Relaxed structures from a DFT study of Co on Mg's site in MgAl2O4 (Fd-3m)

They can include metastable forms and reference structures, such as a clean host or a free molecule. Learned potentials proposed many of the starting structures, and made any amorphous part.

A periodic cell (Al24CoMg11O48, charge -1, net moment 2 μB), relaxed in DD-RSH-CAM with forces of up to 0.17 eV/Å left:
84
Lattice="-8.0847 -4.0424 4.0424 -4.0424 4.0424 8.0847 -4.0424 8.0847 -4.0424" pbc="T T T"
Al -4.046 6.074 -2.022
Al -6.06 8.072 -2.019
O -5.978 6.153 -1.895
O -9.946 3.864 -0.186
O -4.171 6.156 -0.095
O -5.971 7.957 -0.098
Al -2.011 2.02 -0.009
Al -8.102 4.033 -0.009
Al -6.073 6.055 0
O -3.936 1.904 0.111
O -6.182 4.147 0.118
O -7.972 5.943 0.117
Mg -7.069 1.007 1.001
Mg -7.076 9.096 1.003
Co -11.055 5.107 1.068
O -3.943 0.104 1.909
O -10.217 1.904 1.905
O -2.151 1.903 1.906
O -7.966 4.15 1.909
O -6.178 5.944 1.913
Al -4.045 2.012 2.017
Al -6.069 4.036 2.017
Al -8.078 6.07 2.029
Al -10.091 8.098 2.032
O -8.203 -0.097 2.115
O -5.951 2.13 2.132
O -4.161 3.924 2.131
O -8.174 7.994 2.147
O -12.308 3.864 2.177
O -9.915 6.255 2.208
Mg -5.072 -1.035 3.047
Mg -9.11 3.039 3.012
Mg -5.055 7.08 3.028
O -8.26 -1.865 3.863
O -10.007 -0.097 3.919
O -4.159 2.133 3.921
O -5.951 3.924 3.924
O -8.174 6.193 3.949
O -9.975 7.994 3.949
Al -8.087 -0.016 4.035
Al -6.065 2.02 4.042
Al -12.131 4.033 4.021
Al -4.039 4.038 4.035
Al -10.094 6.07 4.045
Al -8.073 8.097 4.05
O -6.173 0.123 4.155
O -7.97 1.912 4.153
O -10.213 4.15 4.156
O -12.006 5.943 4.15
O -6.169 8.206 4.152
O -7.967 9.986 4.155
Mg -7.073 5.047 5.05
Mg -11.12 9.096 5.046
Mg -11.121 1.007 5.054
O -7.968 0.123 5.949
O -12.005 4.147 5.941
O -3.928 4.151 5.924
O -10.209 5.943 5.945
O -6.166 1.921 5.956
Al -12.122 6.055 6.05
O -7.971 8.206 5.954
Al -8.08 2.02 6.057
Al -10.105 4.036 6.053
O -14.018 6.153 6.145
Al -14.142 8.073 6.063
Al -6.067 8.093 6.056
O -9.991 2.13 6.171
O -8.199 3.924 6.172
O -5.971 6.188 6.152
O -12.22 7.957 6.152
Mg -9.076 -1.035 7.05
Mg -5.019 3.063 7.104
Mg -9.095 7.08 7.068
O -8.201 2.133 7.964
O -9.991 3.924 7.962
O -12.218 6.157 7.951
Al -10.105 2.012 8.077
Al -8.088 4.038 8.084
Al -14.145 6.074 8.076
O -10.214 0.104 8.18
O -12.011 1.904 8.187
O -6.199 4.151 8.194
O -10.217 1.903 9.971
Al -12.131 2.02 10.112

A periodic cell (Al24CoMg11O48, charge -2, net moment 3 μB), relaxed in DD-RSH-CAM:
84
Lattice="-8.0847 -4.0424 4.0424 -4.0424 4.0424 8.0847 -4.0424 8.0847 -4.0424" pbc="T T T"
Al -2.026 4.052 -2.026
Al -4.049 6.081 -2.019
Al -6.06 8.079 -2.012
O -5.972 6.16 -1.895
O -9.917 3.857 -0.195
O -4.171 6.159 -0.093
O -5.976 7.958 -0.091
Al -2.014 2.029 -0.003
Al -8.077 4.026 -0.014
Al -6.07 6.061 0.004
O -3.932 1.908 0.113
O -6.175 4.149 0.118
O -7.969 5.937 0.12
Mg -7.062 1.005 1.006
Co -11.069 5.008 0.97
Mg -7.082 9.097 1.006
O -3.941 0.105 1.911
O -10.222 1.911 1.897
O -2.158 1.903 1.908
O -7.965 4.151 1.904
O -6.185 5.944 1.913
Al -4.046 2.015 2.02
Al -6.069 4.041 2.022
Al -8.098 6.068 2.029
Al -10.103 8.081 2.03
O -8.207 -0.092 2.116
O -5.949 2.135 2.135
O -4.162 3.927 2.136
O -8.184 7.992 2.147
O -12.304 3.885 2.195
O -9.946 6.242 2.192
Mg -9.111 3.043 3.014
Mg -5.056 7.073 3.031
Mg -5.073 -1.034 3.052
O -8.258 -1.843 3.879
O -10.016 -0.087 3.916
O -4.161 2.136 3.925
O -5.949 3.926 3.928
O -8.18 6.19 3.947
O -9.978 7.996 3.949
Al -8.095 -0.005 4.04
Al -6.066 2.021 4.044
Al -12.133 4.036 4.032
Al -4.037 4.039 4.039
Al -10.099 6.068 4.03
Al -8.083 8.095 4.044
O -6.179 0.127 4.159
O -7.972 1.916 4.152
O -10.217 4.15 4.162
O -12.004 5.94 4.165
O -6.175 8.206 4.151
O -7.965 9.996 4.155
Mg -11.117 9.101 5.047
Mg -11.121 1.013 5.061
Mg -7.074 5.05 5.051
O -7.967 0.135 5.945
O -12.005 4.144 5.947
O -3.919 4.154 5.933
O -10.207 5.943 5.941
O -7.972 8.211 5.948
O -6.172 1.919 5.953
Al -14.13 8.065 6.045
Al -8.079 2.026 6.06
Al -10.102 4.04 6.056
O -14.016 6.149 6.148
Al -12.116 6.053 6.054
O -9.989 2.135 6.177
O -8.197 3.928 6.176
O -5.969 6.19 6.157
O -12.213 7.955 6.15
Mg -9.055 -1.05 7.035
Mg -5.034 3.055 7.091
Mg -9.092 7.078 7.066
O -8.199 2.137 7.966
O -9.985 3.923 7.965
O -12.212 6.149 7.952
Al -10.102 2.012 8.079
Al -8.083 4.041 8.086
Al -14.138 6.062 8.07
O -10.208 0.099 8.176
O -12.007 1.903 8.193
O -6.192 4.155 8.202
O -10.216 1.895 9.976
Al -12.132 2.027 10.114

A periodic cell (Al24CoMg11O48, charge +3, net moment 4 μB), relaxed in DD-RSH-CAM with forces of up to 0.12 eV/Å left:
84
Lattice="-8.0847 -4.0424 4.0424 -4.0424 4.0424 8.0847 -4.0424 8.0847 -4.0424" pbc="T T T"
Al -4.028 5.974 -2.041
O -5.901 6.208 -1.943
O -4.13 6.207 -0.164
O -5.906 7.991 -0.159
Al -2.083 2.014 0.031
O -10.084 4.026 -0.022
Al -8.05 4.061 -0.016
Al -6.043 6.086 -0.038
O -3.949 1.925 0.142
O -6.166 4.164 0.07
O -7.952 5.953 0.093
Mg -7.096 0.996 1.01
Co -11.118 5.056 1.007
Mg -7.059 9.085 1.013
O -3.943 0.108 1.914
O -10.221 1.866 1.905
O -2.162 1.921 1.918
Al -6.124 4.026 1.904
O -7.975 4.164 1.878
O -6.165 5.943 1.869
Al -2.074 0.011 2.006
Al -4.069 1.976 2.039
O -12.145 4.027 2.031
O -10.089 6.085 2.031
Al -8.031 6.062 1.983
O -5.964 2.139 2.128
O -8.235 7.93 2.103
O -8.181 -0.158 2.182
O -4.248 3.961 2.224
Mg -5.061 -1.024 3.023
Mg -9.112 3.043 3.022
Mg -5.032 7.034 3.026
O -4.156 2.133 3.933
O -5.887 3.965 3.859
O -8.242 6.147 3.87
O -10.013 7.93 3.885
O -8.109 -1.998 4.028
O -9.963 -0.147 3.96
Al -6.04 1.959 4.013
Al -8.095 8.048 4.022
Al -8.078 0.068 4.055
O -7.943 1.95 4.136
Al -3.927 4.021 4.104
Al -12.116 4.059 4.103
Al -10.133 6.051 4.101
O -6.179 0.107 4.153
O -10.236 4.166 4.161
O -12.022 5.952 4.174
O -6.175 8.137 4.157
O -7.966 9.95 4.154
Mg -11.096 1.05 5.034
Mg -11.116 9.094 5.044
Mg -7.116 5.147 5.094
O -7.954 0.144 5.933
O -6.16 1.947 5.914
O -7.964 8.139 5.941
O -3.908 4.148 5.958
O -12.025 4.163 5.97
O -10.24 5.952 5.966
Al -6.073 0.066 6.051
Al -8.078 2.06 6.058
Al -10.109 4.044 6.079
Al -12.145 6.068 6.089
Al -6.05 8.047 6.076
O -9.984 2.144 6.17
O -8.189 3.958 6.17
O -5.903 6.147 6.229
O -14.057 6.204 6.224
O -12.271 7.99 6.212
Mg -9.069 -1.007 7.056
Mg -5.051 3.034 7.093
Mg -9.103 7.049 7.072
O -8.185 2.147 7.96
O -9.993 3.93 7.974
O -12.288 6.213 8
Al -10.08 2.034 8.074
Al -8.097 4.041 8.084
Al -14.158 5.969 8.096
O -10.181 0.104 8.195
O -11.992 1.883 8.203
O -6.183 4.172 8.212
O -10.218 1.892 9.987
Al -10.093 0.009 10.073
Al -12.099 2.01 10.061

A periodic cell (Al24CoMg11O48, charge +3, net moment 2 μB), relaxed in DD-RSH-CAM with forces of up to 0.15 eV/Å left:
84
Lattice="-8.0847 -4.0424 4.0424 -4.0424 4.0424 8.0847 -4.0424 8.0847 -4.0424" pbc="T T T"
Al -4.034 5.932 -2.032
O -5.915 6.215 -1.935
O -4.124 6.249 -0.173
O -5.881 8.008 -0.179
O -9.997 3.93 -0.097
Al -2.253 2.034 -0.007
Al -8.021 4.043 -0.009
Al -6.061 6.074 -0.032
O -4.026 1.893 0.116
O -6.163 4.184 0.096
O -7.975 5.966 0.101
Mg -7.082 1.003 1.026
Co -10.803 5.047 1.002
Mg -7.076 9.101 1
O -12.207 3.977 1.795
O -3.953 0.121 1.9
O -10.22 1.88 1.92
O -2.144 1.91 1.859
O -7.982 4.189 1.887
O -6.15 5.974 1.87
Al -2.125 0.022 1.998
Al -4.097 2.031 2.034
Al -6.055 4.052 2.016
Al -8.012 6.08 2.019
O -5.975 2.149 2.143
O -4.159 3.926 2.111
O -10.017 6.159 2.124
O -8.21 7.957 2.126
O -8.187 -0.159 2.176
Mg -5.065 -0.995 3.014
Mg -9.091 3.05 3.035
Mg -5.065 7.045 3.061
O -7.878 -1.949 3.94
O -4.164 2.13 3.916
O -5.943 3.95 3.916
O -8.215 6.154 3.913
O -10.005 7.944 3.919
O -9.952 -0.18 3.958
Al -6.064 2.059 4.043
Al -4.04 4.028 4.018
Al -8.095 8.044 4.033
Al -8.083 0.131 4.057
O -10.278 4.155 4.138
Al -10.122 6.057 4.095
O -6.201 0.103 4.162
O -7.974 1.952 4.163
O -12.034 5.91 4.154
O -6.182 8.157 4.183
O -7.963 9.972 4.173
Al -12.143 4.039 4.274
Mg -11.107 1.016 5.048
Mg -11.122 9.094 5.047
Mg -7.072 5.041 5.062
O -7.973 0.127 5.94
O -6.181 1.926 5.944
O -3.921 4.151 5.939
O -12.025 4.161 6.043
O -10.249 5.937 5.958
O -7.961 8.138 5.966
Al -6.07 0.064 6.067
Al -8.089 2.044 6.079
Al -10.101 4.04 6.102
Al -12.14 6.081 6.103
O -9.994 2.146 6.169
O -8.215 3.944 6.193
O -14.042 6.176 6.202
O -12.251 7.97 6.191
O -5.902 6.137 6.251
Mg -9.1 -1.015 7.057
Mg -5.047 3.03 7.067
Mg -9.148 7.062 7.066
O -8.2 2.139 7.975
O -10.01 3.911 7.987
O -12.254 6.193 7.997
Al -10.102 2.009 8.063
Al -8.138 4.02 8.087
Al -14.142 5.992 8.091
O -10.217 0.109 8.181
O -12.008 1.889 8.175
O -6.161 4.198 8.199
Al -10.108 -0.017 10.043
O -10.232 1.887 10.004
Al -12.117 1.991 9.996
Al -14.124 4.012 10.117
